Simulation summary

Crystal	Symmetry	Case	expt.	Theory	Remark	Maximum zone-center phonon frequency (no LO-TO splitting) [cm-1]
RhRbS2	P-3m1	-	-	PET-OMAD-S (machine-learned potential)	without LO-TO splitting	326
scandium monogermanide	Cmcm	+1.6% biaxial strain parallel to (001)	-	r²SCAN	without LO-TO splitting	259
MoVZr	P3m1	same cell size and shape as ZrNbMo	-	r²SCAN	without LO-TO splitting	212
TaWCu2	Pm	-	-	PET-OMat-S (machine-learned potential)	without LO-TO splitting	260
Rb2InBiCl6	R3	-	-	SevenNet-l3i5 (machine-learned potential)	without LO-TO splitting	230
PbCsSb	R3m	-	-	PET-OMat-S (machine-learned potential)	without LO-TO splitting	129
stannite Cu2CdGeSe4	I-42m	+1.6% uniaxial strain along [100]	unstrained Cu2CdGeSe4 (Pmn21): highest zone-centre phonon = 277 cm⁻¹ (powder, 295 K, micro-Raman)	r²SCAN	without LO-TO splitting	262
Ru5CoTa2	I4/mmm	at 1.5 GPa	-	HSE	without LO-TO splitting	255
Al3InN4	P3m1	at 16 GPa	-	GGA-PBEsol	without LO-TO splitting	880
AlLuIn2S6	R3	-	-	GGA-PBEsol	without LO-TO splitting	343
GaInFeMn	Pmmm	-	-	GGA-PBEsol	without LO-TO splitting	251
Al2ZnW	I-4m2	-1% biaxial strain parallel to (001)	-	HSE	without LO-TO splitting	376